DFT results

When monoclinic Ba2Mg2ScBi4 [C2/m, No. 12] is calculated with MACE-MPA-0 (machine-learned potential), the volume is 33.5 Å³/atom. When RhNi2Te6 [P-31m] is calculated with DFT-r2SCAN, the volume is 24.2 Å³/atom. When tetragonal Hf4CN [I-4m2, No. 119] is calculated with DFT-PBEsol, the volume is 15.7 Å³/atom. We ran MACE-MPA-0 (machine-learned potential) on B3 BeTe and found that its volume is 23.2 Å³/atom. We ran MACE-MPA-0 (machine-learned potential) on orthorhombic IrB [Cmcm, No. 63] and found that its volume is 11.3 Å³/atom. When monoclinic ordered Cs0.5Rb0.5Ag3Se2 [Cm, No. 8] is calculated with DFT-PBEsol, the volume is 24.5 Å³/atom. We ran DFT-r2SCAN on orthorhombic CaY5Ag3 [Amm2, No. 38] and found that its volume is 27.8 Å³/atom. When monoclinic ordered Sr0.5Ca0.5O3 [C2, No. 5] is calculated with DFT-PBEsol, the volume is 13.0 Å³/atom. When MgCu2SiTeS3 [Pmn21] is calculated with DFT-HSE06, the volume is 20.8 Å³/atom. When BaCaAs2 [P-6m2] is calculated with DFT-HSE06, the volume is 31.5 Å³/atom. When rhombohedral Sc3BiC [R-3m, No. 166] is calculated with r2SCAN+SOC, the volume is 18.9 Å³/atom. When B8 MgTe is calculated with DFT-PBEsol, the volume is 25.8 Å³/atom. Experiment gives MgTe (P63mc) a volume of 32.42 Å³/atom (diffraction). When cubic ScHfCuGa [F-43m, No. 216] is calculated with DFT-PBEsol, the volume is 17.2 Å³/atom. We ran DFT-PBEsol on tetragonal AgSn [I4/m, No. 87] and found that its volume is 21.9 Å³/atom. We ran DFT-HSE06 on tetragonal Ba2Se3 [I41md, No. 109] and found that its volume is 32.5 Å³/atom. We ran DFT-PBEsol on orthorhombic ordered Ta0.5Nb0.5Au [Cmm2, No. 35] and found that its volume is 17.3 Å³/atom.